In the lab, V5Ge3 (P63/mcm) shows a volume of 14.23 Å³/atom (diffraction).
Task: estimate the DFT (r2SCAN) result for V5Ge3 [I4/mcm].
Answer: volume per atom 14.0 Å³ per atom